| Formula | Symmetry | System | Method | Mean atomic volume [Å³/atom] | expt. |
|---|---|---|---|---|---|
| SnMg22Te24 | P-42m | - | r²SCAN+rVV10 | 33.7 | - |
| Al23Y11Ge2N36 | P1 | - | r²SCANh | 12.3 | - |
| TaLiB3 | R-3m | - | DFT-r2SCAN | 10.3 | - |
| Ca3B2N4 | Pm-3m | - | r²SCAN+rVV10 | 14.0 | - |
| Ti3ZrSi2 | Fmm2 | - | DFT-r2SCAN | 16.4 | - |
| PtZrB | P-3m1 | non-spin-polarized | DFT-r2SCAN | 14.1 | - |
| Al2GeS4 | P-3m1 | - | r²SCAN+rVV10 | 21.2 | - |
| AlO2H | R3m | - | vdW-DF-cx | 7.9 | AlO2H (Pnma): volume = 7.38 Å³/atom (diffraction) |
| Si3C2S2 | P-4m2 | - | r²SCAN+rVV10 | 14.5 | - |
| Pt2B | P-3m1 | - | vdW-DF-cx | 13.1 | - |
| BaLaInTiO6 | R3 | - | DFT-r2SCAN | 13.5 | - |
| ZnMgCaP2 | P2/m | - | DFT-r2SCAN | 20.2 | - |